When germanium selenide (GeSe) in Pnma, orthorhombic (lattice parameters set to SnSe values) is calculated with rVV10, the calculated energy gap is 0.99 eV. As measured, unstrained GeSe (orthorhombic) has a band gap of 1.2 eV (approximate value).
When SnZn6Y2 in P-3m1, trigonal is calculated with HISS, the calculated energy gap is 0.00 eV.
We ran PBEsol on PbSrS2 in P4/mmm, tetragonal and found that its bulk modulus K is 57 GPa.
When Au3Ti in I4/mmm, tetragonal is calculated with PBEsol, the E_f is -0.33 eV atom⁻¹.
We ran PBEsol on HfCdN2 in I41/amd, tetragonal and found that its lowest optical phonon frequency at Γ (imaginary shown as negative) is -49.77 cm^-1.
When cobalt monosilicide (CoSi) in Pnma, orthorhombic (+1% [010] uniaxial strain) is calculated with PBEsol, the mean atomic volume is 11.3 Å³/atom.
When Cd5Mg2STe6 in R3m, rhombohedral (-1.2% equibiaxial strain in (0001)) is calculated with PET-MAD-S 1.6 (machine-learned potential), the lowest optical phonon frequency at Γ (imaginary shown as negative) is 15.37 cm^-1.
We ran PET-OMat-S (machine-learned potential) on L12 Pd3Cr (-1.5% [001] uniaxial strain) and found that its largest normal-mode wavenumber at the simulation cell's Brillouin-zone center is 247.5 cm^-1, its strain energy Es is 1.255 meV atom⁻¹ and its uniaxial normal stress (compression negative) is -1.752 GPa.
We ran HISS on ScBa2O3 in Immm, orthorhombic (+1.5% [001] uniaxial strain) and found that its calculated energy gap is 0.00 eV.
When V4Hf in C2/m, monoclinic is calculated with r2SCAN (remark: doubtful: it relaxed to a cell whose proportions differ from the given one's by over 8%), the bulk modulus K is 154 GPa.
We ran PBEsol on AlGaNSb in R3m, rhombohedral and found that its E_f is -0.28 eV atom⁻¹.
When PdRb2F3Br in Amm2, orthorhombic is calculated with PBEsol (remark: doubtful), the direction-averaged hole mass mh (harmonic mean) is 2.456 m_0.
We ran AM05 on AuZnSr4 in P4/mmm, tetragonal (remark: doubtful: it includes the strain energy of another functional's geometry) and found that its E_f is -0.17 eV atom⁻¹.
When AlBaBO3F2 in P63/m, hexagonal is calculated with r2SCAN, the calculated energy gap is 7.21 eV. As measured, AlBaBO3F2 (P-62c) has an optical gap of 7.52 eV (UV absorption edge).
When Ga3AuSc2 in P3m1, trigonal is calculated with r2SCAN, the basal-plane ρe-ph at 300 K is 28.26 μΩ cm, the c-axis electron-phonon resistivity at 300 K is 83.74 μΩ cm, the electron-phonon coupling constant λ is 0.161 and the electron MFP at 300 K is 13.19 nm.
We ran vdW-DF-cx on NiNbTi2 in P4/mmm, tetragonal and found that its E_f is -0.19 eV atom⁻¹.
We ran HSEsol on ordered CdS0.375Se0.625 in R3m, rhombohedral and found that its calculated energy gap is 1.48 eV.
We ran PET-MAD-S 1.6 (machine-learned potential) on K2PtF4Cl2 in I4/mmm and found that its E_f is -2.07 eV atom⁻¹.
When ordered K0.5Na0.5PbBr3 in R3, rhombohedral is calculated with PBEsol, the lowest optical phonon frequency at Γ (imaginary shown as negative) is 36.70 cm^-1, the direction-averaged optical dielectric constant is 4.253, the orientationally averaged refractive index in the long-wavelength limit is 2.062 and the birefringence (ne − no) is 0.016.
When V6B3C in Amm2, orthorhombic (lattice parameters set to Mo6B3C values) is calculated with HSE06, the N(E) within ~0.2 eV of EF is 0.259 states/eV per atom.
When ordered In0.2Al0.8P0.2As0.8 in R3m, rhombohedral is calculated with SevenNet-l3i5 (machine-learned potential), the bulk modulus K is 63 GPa.
We ran PBEsol on IrNaS2 in P-3m1, trigonal and found that its direction-averaged hole mass mh (harmonic mean) is 0.888 m_0, its Voigt–Reuss–Hill shear modulus is 40.26 GPa, its Young's modulus (Voigt–Reuss–Hill average) is 103.0 GPa, its C11 is 178.0 GPa and its C12 is 61.94 GPa.
When GaScY in P4/nmm, tetragonal is calculated with PBEsol (remark: without LO-TO splitting), the highest-frequency Γ mode without LO–TO splitting is 244 cm^-1.
We ran PBEsol on PbSn2Ca3Te6 in C2/m, monoclinic and found that its direction-averaged hole mass mh (harmonic mean) is 0.066 m_0, its Voigt–Reuss–Hill shear modulus is 24.56 GPa, its Young's modulus (Voigt–Reuss–Hill average) is 62.08 GPa, its largest normal-mode wavenumber at the simulation cell's Brillouin-zone center is 165.3 cm^-1, its mixing enthalpy with respect to P4/mmm CaSnTe2 and P4/mmm CaPbTe2 is 0.260 meV atom⁻¹ and its Poisson's ratio from the Hill-averaged bulk and shear moduli is 0.264.
We ran r2SCAN on MgBe3S2Se2 in R3m, rhombohedral and found that its electron effective mass is 0.39 m_0.
When K2MnF2Cl4 in I4/mmm is calculated with r2SCAN, the E_f is -2.12 eV atom⁻¹.
When Sn4AuCuMg2Ba4 in Imm2, orthorhombic is calculated with SOGGA11, the N(E) within ~0.4 eV of EF is 0.658 states/eV per atom.
When Ca3As2P in P-62m, hexagonal (-0.75% [0001] uniaxial strain) is calculated with SevenNet-0 (machine-learned potential) (remark: without LO-TO splitting), the highest-frequency Γ mode without LO–TO splitting is 396 cm^-1.
We ran PBEsol on ordered InP0.5Sb0.5 in I-42d, tetragonal and found that its C44 is 34.07 GPa, its largest normal-mode wavenumber at the simulation cell's Brillouin-zone center is 307.5 cm^-1, its Poisson's ratio from the Hill-averaged bulk and shear moduli is 0.292, its Vickers hardness predicted by an empirical model is 3.854 GPa, its speed of sound (longitudinal, polycrystalline) is 4.028 km s⁻¹ and its transverse wave speed cT in a polycrystalline solid is 2.182 km s⁻¹.
When La2GaSi2 in P4/mbm (on the lattice of Y2GaSi2) is calculated with r2SCAN, the calculated energy gap is 0.00 eV.
When CrCu2S4 in P-42m, tetragonal (-2% equibiaxial strain in (001)) is calculated with r²SCAN+rVV10, the strain perpendicular to the (001) plane is 1.091 %.
We ran r2SCAN on BiAgSrBa in F-43m, cubic and found that its mean atomic volume is 34.9 Å³/atom.